Bi1 Ir2 O6 [P3̄1m], (112̄0) surface, d_slab = 7.9 Å by DFT-PBEsol (remark: not the ground state) → net magnetic moment μ 0.06 Bohr magnetons per atom
Cr2 Gd1 Si2 [I4/mmm] by DFT-HSE06 → net magnetic moment μ 2.70 Bohr magnetons per atom
Ni1 Se4 V2, film with its surfaces parallel to the (010) planes, ~8 Å thick, outermost Se replaced by Te by vdW-DF-cx → net magnetic moment μ 0.19 Bohr magnetons per atom
C2 V3 [R3̄c], (0001) surface, d_slab = 6.8 Å by DFT-PBEsol → net magnetic moment μ 0.45 Bohr magnetons per atom
B1 Co2 Fe1 [Pnma] by DFT-PBEsol → net magnetic moment μ 1.11 Bohr magnetons per atom
Co1 Nb1 [P6₃/mmc], (101̄0) surface, d_slab = 4.3 Å by DFT-r2SCAN → net magnetic moment μ 0.66 Bohr magnetons per atom
Fe1 La1 Sn3 [I4mm], (100) surface, d_slab = 4.7 Å by DFT-PBEsol → net magnetic moment μ 0.52 Bohr magnetons per atom
M-type gadolinium tantalate by HSE12 → net magnetic moment μ 1.17 Bohr magnetons per atom [experimental value: saturation moment per atom = 1.147 μB (powder, saturating magnetisation at 2 K and 9 T)]
Co2Ni2CuRu2 [Pm] by DFT-r2SCAN → net magnetic moment μ 0.96 Bohr magnetons per atom
Mn2 Ni1 O8 [P3̄] by MS-B86bl → net magnetic moment μ 0.18 Bohr magnetons per atom
Cu2 Fe1 Se4 Si1 [Fmm2] by SOGGA11 (remark: not the ground state) → net magnetic moment μ 0.50 Bohr magnetons per atom
Mo3 O8 Pb1 [Immm] by SCAN+rVV10 → net magnetic moment μ 0.33 Bohr magnetons per atom